Computed values

Q: What does MACE-MPA-0 (machine-learned potential) give for Pb3Ge2Si (space group P3m1, trigonal)?
A: The elastic constant C44 is 11.88 GPa.

Q: What does SevenNet-0 (machine-learned potential) give for LuSiGeTaO8 (space group I-4m2)?
A: The elastic constant C44 is 62.13 GPa, the Poisson's ratio (Hill average) is 0.320, the longitudinal speed of sound in a polycrystal is 6.498 km/s, the transverse speed of sound in a polycrystal is 3.341 km/s and the elastic Debye temperature is 493.5 K.

Task: estimate the MACE-MPA-0 (machine-learned potential) result for RbAu3Se2 (space group P-3m1, trigonal).
Answer: elastic constant C44 7.43 GPa, Poisson's ratio (Hill average) 0.319, longitudinal speed of sound in a polycrystal 1.371 km/s, transverse speed of sound in a polycrystal 0.707 km/s and elastic Debye temperature 74.46 K

Q: What does PET-OMAD-S (machine-learned potential) give for La3Ge2N3O4 (space group I-4m2, tetragonal)?
A: The elastic constant C44 is 95.85 GPa, the Poisson's ratio (Hill average) is 0.279, the longitudinal speed of sound in a polycrystal is 6.825 km/s, the transverse speed of sound in a polycrystal is 3.777 km/s and the elastic Debye temperature is 538.6 K.

Q: What does SevenNet-l3i5 (machine-learned potential) give for ordered LiCl0.2Br0.8 (space group I4/mmm, tetragonal)?
A: The elastic constant C44 is 18.51 GPa, the Poisson's ratio (Hill average) is 0.262, the longitudinal speed of sound in a polycrystal is 3.925 km/s, the transverse speed of sound in a polycrystal is 2.228 km/s and the elastic Debye temperature is 270.3 K.

Task: estimate the PET-MAD-S 1.6 (machine-learned potential) result for Ga5InSb6 (space group P3m1, trigonal).
Answer: elastic constant C44 23.29 GPa, Poisson's ratio (Hill average) 0.261, Vickers hardness (empirical estimate) 4.003 GPa, longitudinal speed of sound in a polycrystal 3.852 km/s, transverse speed of sound in a polycrystal 2.191 km/s and elastic Debye temperature 233.6 K

Task: estimate the MACE-MPA-0 (machine-learned potential) result for ScGe2NbO8 (space group I-4).
Answer: elastic constant C44 49.95 GPa, Poisson's ratio (Hill average) 0.336, longitudinal speed of sound in a polycrystal 7.287 km/s, transverse speed of sound in a polycrystal 3.625 km/s and elastic Debye temperature 554.8 K

Task: estimate the MACE-MPA-0 (machine-learned potential) result for PdFeCo3Ni3 (space group P4mm, tetragonal).
Answer: elastic constant C44 122.9 GPa, Poisson's ratio (Hill average) 0.292, longitudinal speed of sound in a polycrystal 5.827 km/s, transverse speed of sound in a polycrystal 3.160 km/s and elastic Debye temperature 461.9 K

Task: estimate the PET-OMat-S (machine-learned potential) result for ZrSiC2 (space group R3m, rhombohedral).
Answer: elastic constant C44 22.81 GPa, Poisson's ratio (Hill average) 0.341, longitudinal speed of sound in a polycrystal 7.162 km/s, transverse speed of sound in a polycrystal 3.518 km/s and elastic Debye temperature 493.4 K

Q: What does PET-MAD-S 1.6 (machine-learned potential) give for PbCuPF (space group P4/mmm, tetragonal)?
A: The elastic constant C44 is 18.67 GPa, the Poisson's ratio (Hill average) is 0.304, the longitudinal speed of sound in a polycrystal is 3.833 km/s, the transverse speed of sound in a polycrystal is 2.034 km/s and the elastic Debye temperature is 253.2 K.

As measured, Pt (Fm-3m) has a C44 of 76.5 GPa (fcc).
Task: estimate the DFT-PBEsol result for face-centered cubic Pt.
Answer: elastic constant C44 78.11 GPa

Task: estimate the PET-OMat-S (machine-learned potential) result for ZnAl4 (space group R-3m, rhombohedral).
Answer: elastic constant C44 23.18 GPa

Task: estimate the MACE-MPA-0 (machine-learned potential) result for BeZnS2 (space group P3m1, trigonal).
Answer: elastic constant C44 32.15 GPa, Poisson's ratio (Hill average) 0.288, longitudinal speed of sound in a polycrystal 6.296 km/s, transverse speed of sound in a polycrystal 3.433 km/s and elastic Debye temperature 440.4 K

Q: What does MACE-MPA-0 (machine-learned potential) give for Hf6AlSiC4 (space group P-6m2)?
A: The elastic constant C44 is 124.3 GPa.

Q: What does PET-MAD-S 1.6 (machine-learned potential) give for Si5C3Ge2 (space group R3m, rhombohedral)?
A: The elastic constant C44 is 77.35 GPa.

Task: estimate the DFT-r2SCAN result for L12 NbRu3 (P = 7.5 GPa).
Answer: elastic constant C44 194.0 GPa, Poisson's ratio (Hill average) 0.305, longitudinal speed of sound in a polycrystal 6.696 km/s, transverse speed of sound in a polycrystal 3.547 km/s and elastic Debye temperature 486.6 K

Task: estimate the EAM (force field) result for Co3PdPt3 (space group R3, rhombohedral).
Answer: elastic constant C44 57.58 GPa

Task: estimate the DFT (LDA) result for In3AsSb2 (space group I-4m2) (remark: doubtful).
Answer: elastic constant C44 28.83 GPa, Poisson's ratio (Hill average) 0.312, Vickers hardness (empirical estimate) 3.255 GPa, longitudinal speed of sound in a polycrystal 3.686 km/s, transverse speed of sound in a polycrystal 1.926 km/s and elastic Debye temperature 203.0 K

Task: estimate the PET-OMat-S (machine-learned potential) result for NiRhAsBi (space group P3m1, trigonal).
Answer: elastic constant C44 27.77 GPa, Poisson's ratio (Hill average) 0.409, longitudinal speed of sound in a polycrystal 3.757 km/s, transverse speed of sound in a polycrystal 1.471 km/s and elastic Debye temperature 188.9 K

Task: estimate the PET-OMAD-S (machine-learned potential) result for MgSnN2 (space group R3m, rhombohedral).
Answer: elastic constant C44 45.39 GPa

Q: What does PBE+D3(BJ) give for Ga4TeSeS2 (space group P3m1, trigonal)?
A: The elastic constant C44 is 11.76 GPa.

In experiments on Au (Fm-3m), the C44 is 42 GPa (cubic, single crystal, 296.5 K).
Task: estimate the DFT-PBE result for fcc Au.
Answer: elastic constant C44 26.76 GPa

Task: estimate the PET-OMat-S (machine-learned potential) result for Fe2CoMn (space group R3m, rhombohedral).
Answer: elastic constant C44 94.20 GPa

Q: What does MACE-MPA-0+D3(BJ) (machine-learned potential) give for PbAl2ZrO6 (space group P4/mmm, tetragonal)?
A: The elastic constant C44 is 132.4 GPa.

Q: What does vdW-DF2 give for Li3Zn (space group Fm-3m, cubic) (in the Li3Au lattice)?
A: The elastic constant C44 is 17.21 GPa and the Poisson's ratio (Hill average) is 0.351.

Q: What does PET-MAD-S 1.6 (machine-learned potential) give for WSiC2 (space group P3m1, trigonal)?
A: The elastic constant C44 is 43.19 GPa, the Poisson's ratio (Hill average) is 0.346, the longitudinal speed of sound in a polycrystal is 6.360 km/s, the transverse speed of sound in a polycrystal is 3.087 km/s and the elastic Debye temperature is 458.7 K.

Task: estimate the SevenNet-l3i5 (machine-learned potential) result for Ba2TiTaO6 (space group P4/mmm).
Answer: elastic constant C44 85.71 GPa, Poisson's ratio (Hill average) 0.257, longitudinal speed of sound in a polycrystal 6.117 km/s, transverse speed of sound in a polycrystal 3.497 km/s and elastic Debye temperature 482.9 K

In the lab, Pd (Fm-3m) shows a C44 of 71.2 GPa (0 K, low-temperature limit), a Poisson's ratio of 0.39 (polycrystal, 295 K), a longitudinal speed of sound of 4540 m/s (fcc, 293 K), a transverse speed of sound of 1900 m/s (fcc) and a Debye temperature of 274 K (fcc).
Task: estimate the AM05 result for face-centered cubic Pd.
Answer: elastic constant C44 77.36 GPa, Poisson's ratio (Hill average) 0.381, longitudinal speed of sound in a polycrystal 4.744 km/s, transverse speed of sound in a polycrystal 2.083 km/s and elastic Debye temperature 287.4 K

Task: estimate the SevenNet-l3i5 (machine-learned potential) result for Sr2NbSnO6 (space group P4/mmm, tetragonal).
Answer: elastic constant C44 55.62 GPa, Poisson's ratio (Hill average) 0.289, longitudinal speed of sound in a polycrystal 6.515 km/s, transverse speed of sound in a polycrystal 3.551 km/s and elastic Debye temperature 490.3 K

Task: estimate the DFT-PBEsol result for Sc3AlN4 (space group R-3m).
Answer: elastic constant C44 149.5 GPa, Poisson's ratio (Hill average) 0.212, longitudinal speed of sound in a polycrystal 9.989 km/s, transverse speed of sound in a polycrystal 6.037 km/s and elastic Debye temperature 909.1 K

Q: What does DFT-PBEsol give for In3AlSbAs3 (space group P3m1)?
A: The elastic constant C44 is 21.23 GPa, the Poisson's ratio (Hill average) is 0.302, the Vickers hardness (empirical estimate) is 3.725 GPa, the longitudinal speed of sound in a polycrystal is 4.068 km/s, the transverse speed of sound in a polycrystal is 2.167 km/s and the elastic Debye temperature is 236.4 K.

Experimentally, HgS (cinnabar, P3121) has a longitudinal speed of sound of 2.4 km/s and a transverse speed of sound of 1.27 km/s. Experimentally, HgS (phase not stated) has a Debye temperature of 152 K (calorimetric, extrapolated to 0 K).
Q: What does DFT-r2SCAN give for NaCl-type HgS?
A: The elastic constant C44 is 25.27 GPa, the Poisson's ratio (Hill average) is 0.404, the longitudinal speed of sound in a polycrystal is 3.280 km/s, the transverse speed of sound in a polycrystal is 1.314 km/s and the elastic Debye temperature is 160.2 K.